Computed values

trigonal ZrSiC₂ (P3m1) was studied in PET-OMAD-S (machine-learned potential), where its Voigt–Reuss–Hill shear modulus equals 53.38 GPa, its Young's modulus E in the Hill approximation equals 143.9 GPa, its C11 equals 270.0 GPa, its C12 equals 84.34 GPa, its C13 equals 118.1 GPa and its C33 equals 235.1 GPa.

RhNiTi2 (P4/mmm) was studied in MACE-MPA-0 (machine-learned potential), where its Voigt–Reuss–Hill shear modulus equals 32.01 GPa, its Young's modulus E in the Hill approximation equals 89.78 GPa, its C11 equals 172.9 GPa, its C12 equals 126.6 GPa, its C13 equals 154.1 GPa and its C33 equals 194.5 GPa.

HfNi2Si2 (Fmmm) was studied in PET-OMAD-S (machine-learned potential), where its Voigt–Reuss–Hill shear modulus equals 68.75 GPa, its Young's modulus E in the Hill approximation equals 182.4 GPa, its highest Γ-point phonon frequency of the simulation cell equals 523.2 1/cm, its Poisson's ratio (Hill) equals 0.327, its longitudinal wave velocity of the polycrystalline aggregate equals 5.504 km/s and its polycrystalline transverse sound velocity equals 2.792 km/s.

Within PBE+D3(BJ), hexagonal H₂CdO₂ (biaxial ε∥ = -1%, (0001) plane) is found to have a Voigt–Reuss–Hill shear modulus of 23.76 GPa, a Young's modulus E in the Hill approximation of 61.85 GPa, a C11 of 113.6 GPa, a C12 of 57.42 GPa and a C13 of 25.79 GPa.

Within DFT-PBEsol, cubic perovskite CsCdBr₃ (Pm-3m) is found to have a Voigt–Reuss–Hill shear modulus of 13.44 GPa, a Young's modulus E in the Hill approximation of 35.03 GPa, a C11 of 54.31 GPa, a C12 of 17.21 GPa and a C44 of 10.82 GPa. As measured, CsCdBr3 (P63/mmc) has a shear modulus of 7.7 GPa (G66, approximate).

Within DFT-PBEsol, monoclinic ordered NbAs₁.₅P₀.₅ (Cm) is found to have a Voigt–Reuss–Hill shear modulus of 100.3 GPa, a Young's modulus E in the Hill approximation of 245.0 GPa, a highest Γ-point phonon frequency of the simulation cell of 364.8 1/cm, a mixing enthalpy with respect to C2/m NbAs₂ and C2/m NbP₂ of 7.173 meV per atom, a Poisson's ratio (Hill) of 0.222 and a longitudinal wave velocity of the polycrystalline aggregate of 6.269 km/s.

Within DFT-PBEsol, 2H-Si (pressurized to 8 GPa) is found to have a Voigt–Reuss–Hill shear modulus of 60.82 GPa, a Young's modulus E in the Hill approximation of 157.2 GPa, a C11 of 220.1 GPa, a C12 of 84.48 GPa, a C13 of 68.28 GPa and a C33 of 253.5 GPa. Experiment gives Si (Fd-3m) at ambient pressure a shear modulus of 68.1 GPa (isotropic-solid value) and a Young's modulus of 161 GPa (polycrystal, approximate value).

Within DFT (LDA), rock-salt ScP is found to have a Voigt–Reuss–Hill shear modulus of 69.07 GPa, a Young's modulus E in the Hill approximation of 171.3 GPa, a C11 of 255.3 GPa, a C12 of 37.13 GPa, a C44 of 50.43 GPa and a highest Γ-point phonon frequency of the simulation cell of 340.9 1/cm.

hexagonal Ti₃Al (P6₃/mmc) (pressurized to 4.5 GPa) was studied in DFT-PBEsol, where its Voigt–Reuss–Hill shear modulus equals 64.95 GPa, its Young's modulus E in the Hill approximation equals 168.4 GPa, its C11 equals 219.4 GPa, its C12 equals 106.7 GPa, its C13 equals 80.04 GPa and its C33 equals 271.3 GPa. Measurements on Ti3Al (P63/mmc) at ambient pressure find a shear modulus of 59 GPa, a C11 of 176.2 GPa, a C12 of 87.8 GPa, a C13 of 62.6 GPa (single crystal, rectangular parallelepiped resonance) and a C33 of 218.7 GPa. Measurements on Ti3Al (close-packed hexagonal, P63/mmc) at ambient pressure find a Young's modulus of 144 GPa.

Within DFT-PBEsol, trigonal ordered ZnS₀.₅Se₀.₅ (P3m1) (biaxial ε∥ = -0.5%, (0001) plane) is found to have a Voigt–Reuss–Hill shear modulus of 30.68 GPa, a Young's modulus E in the Hill approximation of 80.83 GPa, a C11 of 117.2 GPa, a C12 of 56.83 GPa and a C13 of 43.99 GPa.

Within DFT-PBEsol, TiTaAg2 (P-6m2) is found to have a Voigt–Reuss–Hill shear modulus of 45.45 GPa, a Young's modulus E in the Hill approximation of 123.5 GPa, a C11 of 220.8 GPa, a C12 of 156.1 GPa, a C13 of 75.71 GPa and a C33 of 252.3 GPa.

Within PET-OMAD-S (machine-learned potential), B2 HfRu (Pm-3m) is found to have a Voigt–Reuss–Hill shear modulus of 98.31 GPa, a Young's modulus E in the Hill approximation of 252.8 GPa, a C11 of 373.6 GPa, a C12 of 107.9 GPa, a C44 of 80.24 GPa and a Poisson's ratio (Hill) of 0.286.